Computed values

TiV5 [P-1] / DFT (PBEsol) / computed energy band gap: 0.00 eV
LaNiRhIn [Pmma] / r2SCAN+rVV10 / computed energy band gap: 0.00 eV
SrPrMgRuO6 [Pc] / hybrid DFT (HSE06) (remark: 4f levels left out) / computed energy band gap: 2.47 eV
TlScS2 [P63/mmc] / hybrid DFT (HSE06) / computed energy band gap: 1.44 eV [measured: band gap = 1.51 eV (optical)]
MgTi4N5 [Immm] / DFT (r2SCAN) / computed energy band gap: 0.00 eV
schiavinatoite (NbBO4) / hybrid DFT (HSE06) / computed energy band gap: 4.24 eV
Au2O3 [Fdd2] / DFT (r2SCAN) / computed energy band gap: 1.30 eV
Ba2IrN2 [I4/mmm] / DFT (r2SCAN) / computed energy band gap: 0.00 eV
Li3LaAs2 [P-3m1] / hybrid DFT (HSE06) / computed energy band gap: 0.85 eV
ZnBeSi2N4 [Pc] / hybrid DFT (HSE06) / computed energy band gap: 6.04 eV
chalcopyrite AgInS2 / DD-r2SCANH with spin-orbit coupling / computed energy band gap: 1.73 eV [measured: band gap = 1.9 eV (chalcopyrite)]
Cs2K5O2Br3 [I4/mmm] / hybrid DFT (HSE06) / computed energy band gap: 2.41 eV